DFT results

DFT-HSE06 run on r-BS (R-3m) finished: calculated band gap = 2.95 eV; vs experimental value: optical gap 3.1 eV (rhombohedral (r-BS), powder, absorption onset at 400 nm, p-type, UV-vis absorption)
DFT-r2SCAN run on SrLaCuN2 (P-3m1) finished: calculated band gap = 1.06 eV
DFT-HSE06 run on triclinic copper diselenide (P1) finished: calculated band gap = 0.55 eV; vs experimental value: CuSe2 (Pa-3): band gap 0 eV (a metal, no gap)
DFT-r2SCAN run on orthorhombic GaTi₂Si (Amm2) finished: calculated band gap = 0.00 eV
DFT-HSE06 run on CaMnBeP2 (P21/c) finished: calculated band gap = 1.42 eV
r²SCAN+U run on orthorhombic MnCoYF₇ (Imma) finished: calculated band gap = 3.84 eV
r²SCAN+rVV10 run on cubic TiMn₂Ge (Fm-3m) finished: calculated band gap = 0.00 eV
DFT-r2SCAN run on hexagonal W₁₆Ti₁₇B₃₂C₁₇ (P-6m2) finished: calculated band gap = 0.00 eV
DFT-HSE06 run on orthorhombic VNb₂S₄ (Pbcn) finished: calculated band gap = 0.43 eV
r²SCAN+rVV10 run on Te10S2O11 (Pmn21), no spin finished: calculated band gap = 0.00 eV
r²SCAN+rVV10 run on tetragonal Bi₃GdO₆ (P-42m) finished: calculated band gap = 2.81 eV
DFT-HSE06 run on rhombohedral BeSiO₃ (R-3c) finished: calculated band gap = 8.12 eV